WMo2TiSe8 in P3m1, +2.4% uniaxial strain along [11-20]
functional: BEEF-vdW
volume: 23.0 Å³ per atom

Ti6C5S in C2/m
functional: r²SCAN
lattice constant a: 5.458 Å
lattice constant b: 9.434 Å
lattice constant c: 5.434 Å
density: 4.782 g/cm³
mean distance to the nearest neighbour: 2.127 Å
β of the conventional cell: 109.7 °

RbCN in Pmmn
functional: HSE
calculated smallest direct gap: 7.145 eV
hole mass (harmonic mean over directions): 3.555 m_e
shear modulus (Hill average): 4.54 GPa
Young's modulus (Hill average): 12.28 GPa
Poisson's ratio (Hill average): 0.352
longitudinal speed of sound in a polycrystal: 2.944 km/s

MnFe3Pd3Ni in Pmm2, +1.6% biaxial strain in the (001) plane
functional: SevenNet-l3i5 (machine-learned potential)
volume: 13.4 Å³ per atom

Ti6PdSn in P3
functional: HSE
remark: doubtful: it includes the strain energy of another functional's geometry
formation energy: -0.35 eV per atom

ZrRh3B in Pm-3m
functional: GGA-PBEsol
volume: 13.7 Å³ per atom

C6H4Br2O2Se in Pc
functional: HSE06+D3(BJ)
remark: doubtful
hole mass (harmonic mean over directions): 4.893 m_e

Cs2InBr5 in P4/mmm, on the lattice of Cs2InCl5
functional: r²SCAN
calculated smallest direct gap: 2.110 eV

Ti8P2Sb5As in Fmm2
functional: SevenNet-0 (machine-learned potential)
remark: doubtful: it relaxed to a cell whose proportions differ from the given one's by over 8%
lowest optical phonon at the zone centre (negative if imaginary): 43.55 cm⁻¹

Hf2Mn3Co in R-3m
functional: LDA
remark: doubtful
formation energy: -0.34 eV per atom

Sr2YTaO6 in P21/c, at 8 GPa
functional: GGA-PBEsol
volume: 13.3 Å³ per atom
observed: Sr2YTaO6 (P21/c) at ambient pressure: volume 14.04 Å³/atom (293 K, diffraction)

Cd2Ge2Sb3P in C2
functional: GGA-PBEsol
formation energy: 0.04 eV per atom